pyrite-type RuS2 by DFT-PBEsol → calculated largest spacing between adjacent energy levels near the Fermi level 0.487 eV, calculated HOMO-LUMO energy gap ΔEHL 0.487 eV [measured: band gap 1.3 eV (single crystal, optical)]
stage-1 LiC6 (10-10) surface, 11.2 Å thick film by DFT-PBE → E_vac − EF 5.5 eV
CuS2 (space group Pa-3), (001) surface, 8.6 Å film by DFT (LDA) → mean density of states in a window of roughly ±0.2 eV centred on EF 0.546 states/eV per atom
thallium bismuth sulfide (TlBiS2) (space group R-3m, No. 166), (11-20) slab, 8.2 Å thick film by rSCAN → EA 3.2 eV
PtCoFe6 intermetallic (space group R-3m, No. 166), neutral Fe antisite on the Pt site, pure-element reservoirs, 32-atom supercell by DFT (r2SCAN) (remark: doubtful: it includes the strain energy of another functional's geometry) → E_form 0.4 eV
NbW2 intermetallic (space group I4/mmm, No. 139), (001) slab, 19.4 Å thick film by DFT-PBE → calculated electronic band gap 0.0 eV
cobalt boride (Co3B) (space group Pnma, No. 62) by DFT-PBEsol → atomic volume 9 Å^3/atom [measured: volume 9.54 Å³/atom (diffraction)]
TiSi2C3 (space group P63mc, No. 186), N incorporated on the C sublattice (next to 4 Si), N doping level: 16.7% by DFT (LDA) (remark: doubtful) → total magnetic moment per cell 0.266 μB, highest spin moment of any atom 0.158 μB